Task: estimate the HSE06@PBE result for the (010) surface of AuAlAsBr in Cc, No. 9 (22.8 Å slab).
Answer: theoretical E_gap 2.27 eV

Q: What does HSE06@PBE give for the (0001) surface of corundum-type gallia (11.2 Å slab)?
A: The theoretical E_gap is 4.48 eV.
Experiment gives bulk Ga2O3 (α, corundum, R-3c) a band gap of 5.1 eV.

Q: What does r2SCAN give for the (010) surface of Cd2ZnSeTe2 in Imm2, No. 44 (4.4 Å slab)?
A: The theoretical E_gap is 1.88 eV.

Task: estimate the HSE06 result for SnGe4Si in P3m1, No. 156.
Answer: theoretical E_gap 0.00 eV

Task: estimate the r2SCAN result for the (11-20) surface of LuGaO3 in R3c, No. 161 (10.8 Å slab).
Answer: theoretical E_gap 3.37 eV

Task: estimate the PBE result for the (110) surface of Heusler FeCo2Ge in Fm-3m, No. 225 (6.1 Å slab).
Answer: theoretical E_gap 0.00 eV

Task: estimate the HSE06@PBE result for wurtzite zinc telluride in P6_3mc, No. 186.
Answer: theoretical E_gap 2.27 eV
In the lab, ZnTe (P63mc) shows a band gap of 2.3 eV (nanostructure, micro-photoluminescence of single nanowires at room temperature).

Task: estimate the HSE06@PBE result for a two-dimensional crystal of CaH2O2 in P-3m1, No. 164 (4-layer stack).
Answer: theoretical E_gap 5.33 eV

Q: What does HSE06@PBE give for In2Ga3AlAs6 in Cm?
A: The theoretical E_gap is 0.92 eV.

Task: estimate the LDA result for a two-dimensional crystal of ordered GaSe0.5S0.5 in R3m, No. 160 (2-layer stack).
Answer: theoretical E_gap 1.50 eV

Task: estimate the HSE06@PBE result for the (11-20) surface of AlBN2 in R3m (4.3 Å film).
Answer: theoretical E_gap 2.46 eV

Q: What does HSE06@PBE give for the (110) surface of 3C-SiC in F-43m (6.2 Å film, hydrogen-capped)?
A: The theoretical E_gap is 3.44 eV.
When bulk SiC (3C, F-43m) is measured, the band gap is 2.36 eV (300 K).